We ran HSE06 on In3TaO7 (P-1) and found that its calculated band gap is 3.10 eV.
When Li3Cu3Zn2Al6SeS13 (P1) is calculated with r²SCAN, the calculated band gap is 2.27 eV.
We ran r²SCAN on Ni9Si2As (P4/mmm) and found that its calculated band gap is 0.00 eV.
When LaP3O9 (lanthanum metaphosphate) (C2221) is calculated with DD-r²SCANH with spin-orbit coupling, the calculated band gap is 9.77 eV.
When Ba7Ca8PbO16 (Pm) is calculated with r²SCAN0, the calculated band gap is 5.06 eV.
We ran HSE06 on CsSe4S5 (P-1) and found that its calculated band gap is 1.58 eV.
We ran r²SCAN on BaYCuS3 (Cmcm) and found that its calculated band gap is 1.41 eV.
When NaY6Zr2N9 (P-6m2) is calculated with r²SCAN, the calculated band gap is 0.91 eV.
When trirutile Ta2VO6 is calculated with HSE06, the calculated band gap is 1.62 eV.
When BiScO4 (P2/c) is calculated with r²SCAN+rVV10, the calculated band gap is 1.72 eV.
When CsAg2VSeS3 (Ama2) is calculated with r²SCAN+rVV10, the calculated band gap is 1.07 eV.
We ran r²SCANh on Cs7AgSn8I8O48 (P3) and found that its calculated band gap is 3.51 eV.
When RbNbTeO6 (Imma) is calculated with HSE06, the calculated band gap is 4.08 eV.
When BaWS4 (Pnna) is calculated with HSE06, the calculated band gap is 2.33 eV.
When Cs2Ge2Se5 (P-43m) is calculated with an optimally tuned hybrid with spin-orbit coupling, the calculated band gap is 3.93 eV.
When LiGa2SbSe2 (P63mc) is calculated with HSE06, the calculated band gap is 2.00 eV.
When Y11Hf16N28 (R-3m) is calculated with r²SCAN, the calculated band gap is 0.00 eV.
When Lu7MgW4O24 (P1) is calculated with r²SCAN+U, the calculated band gap is 0.63 eV.
When AgMgBeAlSe4 (I-4) is calculated with HSE06, the calculated band gap is 3.18 eV.
We ran r²SCAN on A15 Mo3Ga and found that its calculated band gap is 0.00 eV. Measurements on Mo3Ga (Pm-3n) find a band gap of 0 eV (a metal, no gap).
When Ruddlesden-Popper strontium orthotitanate is calculated with an optimally tuned hybrid with spin-orbit coupling, the calculated band gap is 4.04 eV. Experimentally, it has a band gap of 3.52 eV (powder, 295 K, diffuse reflectance).
We ran HSE06 on thortveitite-type magnesium pyroarsenate and found that its calculated band gap is 5.52 eV.
We ran HSE06 on Th3AsN3 (P42/mnm) and found that its calculated band gap is 1.59 eV.
We ran HSE06 on KZr2N3 (P-3m1) and found that its calculated band gap is 2.66 eV.